DFT results

Task: estimate the HSE06 result for barium zinc tungstate (R-3m).
Answer: calculated minimum direct energy gap 4.54 eV

Q: What does r²SCAN give for Ti4O5 (I4/m)?
A: The calculated bandgap is 0.00 eV.

Q: What does r2SCAN+rVV10 give for Ag5Fe3In2S10 (Pm)?
A: The magnetization M is 0.00 μB/atom.

Q: What does r²SCAN give for Ba2Mn2As2O (C2/m)?
A: The spin polarisation of the current along its most favourable direction is 0.0 %, the maximal altermagnetic spin-splitting energy is 0.00 eV and the mean altermagnetic band splitting is 0.000 eV.

Q: What does r²SCAN give for TaZn3 (Pm-3m) (no spin)?
A: The crystal density is 10.66 g/cm³, the E_coh is 3.20 eV/atom and the total density of states (TDOS) at E_F is 0.29 per eV per atom.

As measured, VP2O7 (P21) has a volume of 12.38 Å³/atom (diffraction).
Task: estimate the PBE+U result for VP2O7 (P2_1/c).
Answer: mean atomic volume 11.0 Å^3/atom

Q: What does r2SCAN+U give for K2Co2O5 (R32)?
A: The max. atomic moment is 2.79 Bohr magnetons, the μ_0M is 0.00 T and the energy advantage of parallel spin alignment over the best alternative arrangement is -440 meV per magnetic atom.

Q: What does derived from the RPA on formation and cohesion (on PBEsol's orbitals) give for Ti4Ga3 (P6/mmm)?
A: The RPA formation energy of the compound per Ga atom is -1.08 eV.

Task: estimate the r²SCAN result for cadmium germanium nitride (I-42d).
Answer: crystal density 6.78 g/cm³, ΔE vs. competing phases 10 meV per atom and E_coh 3.73 eV/atom

Q: What does r²SCAN give for NbMoBe4 (F-43m)?
A: The ΔE vs. competing phases is 0 meV per atom.

Q: What does r2SCAN+U give for GdMnGe2O7 (Cmme)?
A: The calculated bandgap is 2.12 eV.

Task: estimate the PBEsol+DMFT at 600 K result for delafossite AgCrO2 (R-3m) (double counting: following, kelvin: 600).
Answer: proportion of states on the magnetic ions at the poorer edge of the DMFT band gap, defined as 0 if the gap is absent or set by a broad band 30 %

Task: estimate the PBEsol result for Na2B2F7(BF4) (P1).
Answer: calculated bandgap 7.47 eV

When Bi2O3 (β (tetragonal)) is measured, the Young's modulus is 90 GPa (490 nm film on fused quartz, (021) oriented, nanoindentation).
Q: What does r2SCAN+rVV10 give for Bi2O3 (Iba2)?
A: The shear modulus G is 28 GPa and the Young modulus is 67 GPa.

Task: estimate the r²SCAN result for CeLu2Sc2Al5 (R-3m).
Answer: max. atomic moment 0.83 Bohr magnetons, μ_0M 0.00 T, magnitude of the spin polarization at the Fermi level 0.0 % and energy advantage of parallel spin alignment over the best alternative arrangement -5 meV per magnetic atom

Q: What does r²SCAN give for Ba3Zr2Os2O12 (P-4m2)?
A: The max. atomic moment is 1.25 Bohr magnetons, the μ_0M is 0.00 T and the energy advantage of parallel spin alignment over the best alternative arrangement is -120 meV per magnetic atom.

Q: What does HSE06 give for sodium tetrahydroxyborate (I4_1/a)?
A: The calculated bandgap is 7.55 eV.

Q: What does r²SCAN give for Pd6BeZn2Tl (P4/nmm)?
A: The shear modulus G is 50 GPa and the Young modulus is 135 GPa.

Task: estimate the PBE result for Li8SnAs (P6/mmm).
Answer: heat of formation -0.36 eV/atom

Experiment gives PbS (Fm-3m) a volume of 25.91 Å³/atom (150 K, diffraction).
Task: estimate the r2SCAN+rVV10 result for lead sulfide (I4_1/amd).
Answer: mean atomic volume 25.9 Å^3/atom

Q: What does r²SCAN give for KCeIO6 (P312) (no spin)?
A: The mean atomic volume is 17.6 Å^3/atom.

Task: estimate the r2SCAN+U result for ZrVF6 (Imma).
Answer: crystal density 2.53 g/cm³ and ΔE vs. competing phases 95 meV per atom

Task: estimate the r²SCAN result for Cs4BSe2I3 (P4/mmm).
Answer: mean atomic volume 45.6 Å^3/atom

Q: What does r²SCAN give for Gd2OsIn8 (P4/mmm)?
A: The heat of formation is -0.38 eV/atom.

Q: What does r²SCAN give for Tl2GaAlTe4 (I-42m)?
A: The mean atomic volume is 31.9 Å^3/atom.

Task: estimate the r2SCAN+rVV10 result for Fe3O3Br2 (Immm).
Answer: magnetization M 0.00 μB/atom

Task: estimate the HSE06 result for NaSr2IO6 (P2_1/c).
Answer: heat of formation -1.81 eV/atom

Q: What does HSE06 give for RaPdI6 (R-3)?
A: The calculated minimum direct energy gap is 0.70 eV.

Q: What does PBE give for Ba2NiRhO6 (Fm-3m)?
A: The crystal density is 6.76 g/cm³, the ΔE vs. competing phases is 141 meV per atom, the E_coh is 4.83 eV/atom and the total density of states (TDOS) at E_F is 0.22 per eV per atom.

Q: What does r2SCAN+rVV10 give for Tl2Hg3O4 (C2/c)?
A: The heat of formation is -0.50 eV/atom.

Q: What does PBE give for LiMnCrO4 (Imma)?
A: The max. atomic moment is 2.42 Bohr magnetons, the μ_0M is 0.00 T and the energy advantage of parallel spin alignment over the best alternative arrangement is -61 meV per magnetic atom.

Q: What does PBEsol give for ZnAu2RhO4 (P2/m)?
A: The full-QHA α_V/3 at 300 K (PBEsol) is 8.8 ppm/K and the PBEsol share of the thermal expansion from γ > 0 modes offset by γ < 0 modes at 300 K is 1 %.